{"compound": "Nb5Pd", "space_group": "Cmmm", "system": "-2% biaxial strain in the (010) plane", "method": "PET-OMat-S (machine-learned potential)", "volume per atom [Å³/atom]": 17}
{"compound": "Ba3Sr", "space_group": "#25", "method": "HSE06", "volume per atom [Å³/atom]": 65}
{"compound": "Be4Te3Se", "space_group": "#38", "system": "+3% biaxial strain in the (010) plane", "method": "PBEsol", "volume per atom [Å³/atom]": 22}
{"compound": "ScGaAl2N4", "space_group": "P-42m", "method": "PBEsol", "volume per atom [Å³/atom]": 12}
{"compound": "MgRh5", "space_group": "R32", "system": "+2.4% biaxial strain in the (0001) plane", "method": "r2SCAN", "volume per atom [Å³/atom]": 14}
{"compound": "Naples yellow", "space_group": "#12", "method": "r2SCAN", "volume per atom [Å³/atom]": 18, "measured": "Pb2Sb2O7 (Fd-3m): volume 12.78 Å³/atom (diffraction)"}
{"compound": "PdNi3Si4", "space_group": "#38", "system": "-2% biaxial strain in the (100) plane", "method": "optPBE-vdW", "volume per atom [Å³/atom]": 13}
{"compound": "niobium subcarbide", "space_group": "#164", "method": "CHGNet 0.3.0 (machine-learned potential)", "volume per atom [Å³/atom]": 14}